DFT results

monoclinic PbSi₄CGe₄ (Cm) by PET-MAD-S 1.6 (machine-learned potential) => GH 47.88 GPa, aggregate Young's modulus Y (VRH) 120.4 GPa, Poisson's ratio (Voigt–Reuss–Hill average) 0.258, vL (polycrystal) 5.348 km/s, polycrystalline transverse sound velocity 3.057 km/s, θD^el 371.6 K
tetragonal Ni₅PtFe₆ (P4/mmm), uniaxial strain ∥ [110]: +1.6% by PET-OMat-S (machine-learned potential) => atomic volume 11.8 A^3/atom
monoclinic ZrHfCo₄Si₄ (C2/m), sheared by +3.6% between the [001] and [010] axes by SevenNet-0 (machine-learned potential) => energy difference ΔE with respect to the unstrained lattice 3.648 meV/atom, shear component of the stress tensor 2.433 GPa
orthorhombic Cd₃S₂Se (Imm2) by PET-OMat-S (machine-learned potential) => atomic volume 27.3 A^3/atom
trigonal Se (P3221), -1.6% biaxial strain in the (0001) plane by PBE+D3(BJ) => atomic volume 23.8 A^3/atom; vs experiment: unstrained Se (P3121): volume 27.26 Å³/atom (diffraction)
orthorhombic Pt₃SnS₄ (Pmmm) by DFT (PBE) => atomic volume 21.3 A^3/atom
chalcopyrite CuInSe2 (I-42d), +1.6% uniaxial strain along [110] by PBE+D4 => atomic volume 24.7 A^3/atom; vs experiment: unstrained CuInSe2 (I-42d): volume 24.26 Å³/atom (diffraction)
orthorhombic Al₂GaBN₄ (Pmm2), under 4 GPa by rev-vdW-DF2 => electron band mass 0.32 m_e
rhombohedral PtCrK₄F₁₂ (R3̄m), ε_biax = +0.5% in the (0001) plane by r2SCAN meta-GGA => maximum local spin moment 1.650 μB, energy difference ΔE with respect to the unstrained lattice 0.097 meV/atom, average in-plane stress (tensile positive) 0.178 GPa
rhombohedral Zn₂SSe (R3m), under 3 GPa by HSE06@PBE => calculated Eg^dir 2.542 eV
tetragonal Al₂Ni (I4/mmm) by DFT (PBEsol) => atomic volume 13.1 A^3/atom
PdNiGeSi (Pmn21), +1% biaxial strain in the (100) plane by r2SCAN meta-GGA => DOS within ~0.2 eV of EF 0.299 states/eV per atom, energy difference ΔE with respect to the unstrained lattice 0.897 meV/atom, average in-plane stress (tensile positive) 1.128 GPa